Calculated properties

Calculations on diyttrium carbide electride with r2SCAN (remark: without LO-TO splitting) yield a top zone-centre optical mode of 402 cm-1.
In the lab, unstrained InP (zinc blende, F-43m) shows a highest zone-centre phonon of 305 cm⁻¹ (single crystal, 300 K, Raman scattering). Calculations on WZ indium phosphide (uniaxial ε_[1-100] = +1.5%, ε_⊥ = 0) with PET-MAD-S 1.6 (machine-learned potential) (remark: without LO-TO splitting) yield a top zone-centre optical mode of 315 cm-1.
With r2SCAN, we obtain for tetragonal CaIr2SiSn (I4mm, No. 107) (remark: without LO-TO splitting) a top zone-centre optical mode of 385 cm-1.
Calculations on Ga2AlP2Sb (I-4m2) (at 1.5 GPa) with r2SCAN (remark: without LO-TO splitting) yield a top zone-centre optical mode of 425 cm-1.
With AM05, we obtain for CsLiSO4 (F-43m) (on the lattice of CsLiSeO4) (remark: without LO-TO splitting) a top zone-centre optical mode of 1037 cm-1.
Calculations on hexagonal BaAu3Ga2 (P6/mmm, No. 191) (cell parameters taken from BaPd3Ga2) with PBEsol (remark: without LO-TO splitting) yield a top zone-centre optical mode of 233 cm-1.
Calculations on monoclinic HfTiGe2O8 (Cm, No. 8) with r2SCAN (remark: without LO-TO splitting) yield a top zone-centre optical mode of 839 cm-1.
Calculations on monoclinic CoCu2 (C2/m, No. 12) with PET-OMat-S (machine-learned potential) (remark: without LO-TO splitting) yield a top zone-centre optical mode of 266 cm-1.
Calculations on C11b Cr2Al (I4/mmm) with HSE12 (remark: without LO-TO splitting) yield a top zone-centre optical mode of 452 cm-1.
With PBEsol, we obtain for tetragonal BeZnS2 (P-4m2, No. 115) (ε_[001] = +1.5%, uniaxial) (remark: without LO-TO splitting) a top zone-centre optical mode of 569 cm-1.
With PET-OMat-S (machine-learned potential), we obtain for tetragonal NiPdIn4 (P4/mmm, No. 123) (remark: without LO-TO splitting) a top zone-centre optical mode of 171 cm-1.
With PET-OMat-S (machine-learned potential), we obtain for cubic OsPdSb (F-43m, No. 216) (remark: without LO-TO splitting) a top zone-centre optical mode of 209 cm-1.
With LDA, we obtain for monoclinic BiRhBr6 (C2, No. 5) (remark: without LO-TO splitting) a top zone-centre optical mode of 265 cm-1.
Calculations on triclinic CaLaZnNbO6 (P1, No. 1) with r2SCAN (remark: without LO-TO splitting) yield a top zone-centre optical mode of 768 cm-1.
With r2SCAN, we obtain for rhombohedral Y2LuAlO6 (R-3, No. 148) ((10-10) biaxial strain, ε = +1%) (remark: without LO-TO splitting) a top zone-centre optical mode of 683 cm-1.
Calculations on tetragonal Sc2ZnAl (P4/mmm, No. 123) (+3% biaxial strain in (110), no Poisson relaxation) with r2SCAN (remark: without LO-TO splitting) yield a top zone-centre optical mode of 259 cm-1.